Calculated properties

Ag1 Ni2 Pb1 (#225) was studied in DFT (LDA), where its volume equals 14 Å³ per atom.
Co1 Pt1 Si2 Zr1 (#22) was studied in PET-OMat-S (machine-learned potential), where its volume equals 15 Å³ per atom.
Within DFT-PBEsol, Al1 Cu2 Rh1 (#25) is found to have a volume of 13 Å³ per atom.
Within DFT (LDA), C1 O2 (#136) (initial space group P42/mnm) is found to have a volume of 12 Å³ per atom. Experimentally, C1 O2 (Pa-3) has a volume of 14.82 Å³/atom (150 K, diffraction).
Within PET-OMat-S (machine-learned potential), Sr3Hf2Se7 (I4/mmm) is found to have a volume of 29 Å³ per atom.
Al2 Co1 (#225) was studied in DFT (LDA), where its volume equals 14 Å³ per atom.
Ga1 Li2 Rh1 Sc4 (#166) was studied in DFT-PBEsol, where its volume equals 18 Å³ per atom.
Ag1 Ru7 (#225) was studied in DFT-PBEsol, where its volume equals 14 Å³ per atom.
Within rev-vdW-DF2, Cu2 O4 P2 Te2 Y1 (#139) is found to have a volume of 16 Å³ per atom.
CsHgAlF6 (P312) was studied in PET-MAD-S 1.6 (machine-learned potential), where its volume equals 19 Å³ per atom.
Bi2 Sb1 Sc6 Te3 (#12) (-4.5% biaxial strain parallel to (001)) was studied in DFT-r2SCAN, where its volume equals 25 Å³ per atom.
Within vdW-DF2, Hg2 Pb3 S6 Sn1 (#156) is found to have a volume of 27 Å³ per atom.
Within rigid-ion Morse (force field), Mg4 O7 Zn3 (#160) (-4.5% biaxial strain parallel to (11$\bar{2}$0)) is found to have a volume of 9 Å³ per atom.
TiZnGa (P63/mmc) was studied in DFT (LDA), where its volume equals 14 Å³ per atom.
B20 PtAl was studied in MACE-MPA-0 (machine-learned potential), where its volume equals 15 Å³ per atom.
Within DFT-r2SCAN, Mg2 S2 Sn1 Te1 (#139) is found to have a volume of 24 Å³ per atom.